Co4 Ni1 Si10 (Immm, no. 71), at 2 GPa by r2SCAN meta-GGA -> DOS near EF (about ±0.4 eV) 0.268 states/eV per atom
C1 N1 Nb1 Ta1 (Imm2, no. 44) by DFT-LDA -> DOS near EF (about ±0.4 eV) 0.476 states/eV per atom
rutile TiO2 (P42/mnm) by DFT-LDA -> atomic volume 10.1 Å^3/atom; vs expt.: volume 10.40 Å³/atom (diffraction)
CsO (Immm), at 4 GPa by DFT (PBE) (remark: without LO-TO splitting) -> highest Γ-point phonon frequency 820 cm^-1; vs expt.: CsO (Immm) at ambient pressure: highest zone-centre phonon 742 cm⁻¹ (by Raman scattering)
Rh3Ni2B4 (P63/mmc) by DFT (PBE) -> net magnetization 0.00 μB/atom
Fe6 Si1 Zn1 (P2/m, no. 10) by TPSS -> DOS near EF (about ±0.2 eV) 0.604 states/eV per atom, spin polarisation in the vicinity of the Fermi level -2.92 %, largest local spin magnetic moment μ_spin 2.502 μ_B
PbGe3Te4 (Cm) by r2SCAN meta-GGA (remark: doubtful: it includes the strain energy of another functional's geometry) -> heat of formation -0.11 eV/atom
N2 Sc1 Y1 (P4/mmm, no. 123), -1% uniaxial strain along [110] by DFT (PBEsol) -> frequency of the lowest Γ-point optical mode (negative values denote imaginary frequencies) -150.7 cm^-1